CaAl2Si2 in P-3m1 was studied in DFT (r2SCAN), where its volume equals 21 Å³ per atom. Experimentally, it has a volume of 21.11 Å³/atom (diffraction). NiPdSi2 in P21 ((100) biaxial strain, ε = +1.5%) was studied in DFT (r2SCAN), where its volume equals 13 Å³ per atom. hexagonal-diamond germanium in P63/mmc (under uniaxial strain of +2% in the [11-20] direction) was studied in GFN1-xTB (tight binding), where its volume equals 25 Å³ per atom. In experiments on unstrained Ge (Fd-3m), the volume is 22.64 Å³/atom (298 K, diffraction). PdPt3Si4 in Pm was studied in DFT (PBE), where its volume equals 15 Å³ per atom. Within DFT (PBE), SnWO5 in I4mm is found to have a volume of 19 Å³ per atom. Within PET-OMAD-S (machine-learned potential), MgZn3Te4 in I-42m is found to have a volume of 29 Å³ per atom. β-quartz GeO2 in P6222 (at 3 GPa) was studied in DFT (LDA), where its volume equals 16 Å³ per atom. In experiments on GeO2 (P42/mnm) at ambient pressure, the volume is 9.26 Å³/atom (diffraction). Ca2OsH6 in Fm-3m ((110) biaxial strain, ε = +1%) was studied in DFT (PBEsol), where its volume equals 10 Å³ per atom. Within DFT (PBEsol), Ni8SiGe7 in Pm is found to have a volume of 13 Å³ per atom. Within DFT (r2SCAN), InGaSiO4 in C2/m is found to have a volume of 14 Å³ per atom. MoReTe4 in P-6m2 (at 1.5 GPa) was studied in PBE+D3(BJ), where its volume equals 23 Å³ per atom. TaWC2 in P3m1 (under uniaxial strain of -2.4% in the [1-100] direction) was studied in DFT (PBE), where its volume equals 13 Å³ per atom. Within MEAM (force field), MoPt2 in Immm ((001) biaxial strain, ε = +2.4%) is found to have a volume of 15 Å³ per atom. When unstrained MoPt2 (Immm) is measured, the volume is 15.06 Å³/atom (diffraction). Within SevenNet-l3i5 (machine-learned potential), InAl2N3 in Cm (+3% biaxial strain in the (010) plane) is found to have a volume of 13 Å³ per atom. low cristobalite (silica) was studied in non-SCC DFTB (tight binding), where its volume equals 14 Å³ per atom. In experiments on it, the volume is 14.27 Å³/atom (296 K, diffraction). Within MACE-MPA-0 (machine-learned potential), Au2Cl3 in R-3c is found to have a volume of 24 Å³ per atom. Sn2HfNbO6 in P4/mmm was studied in DFT (PBEsol), where its volume equals 13 Å³ per atom. Within DFT (PBE), HfSi5C4Ge2 in Pmm2 is found to have a volume of 14 Å³ per atom. SrSbP in P4/nmm was studied in LAK, where its volume equals 30 Å³ per atom. aluminum phosphate in P21 ((010) biaxial strain, ε = -1.5%) was studied in DFT (LDA), where its volume equals 13 Å³ per atom. In experiments on unstrained AlPO4 (P3121), the volume is 12.86 Å³/atom (diffraction). Within MACE-MPA-0 (machine-learned potential), ScInAlN3 in P3m1 (under uniaxial strain of +0.75% in the [11-20] direction) is found to have a volume of 11 Å³ per atom. Within Stillinger-Weber (force field), CdZn5SeTe5 in P3m1 is found to have a volume of 28 Å³ per atom. Pa3Sb4 in I-43d (+1% uniaxial strain along [110]) was studied in MACE-MPA-0 (machine-learned potential), where its volume equals 27 Å³ per atom. W3Mo2Si10 in C2/m was studied in DFT (PBEsol), where its volume equals 13 Å³ per atom.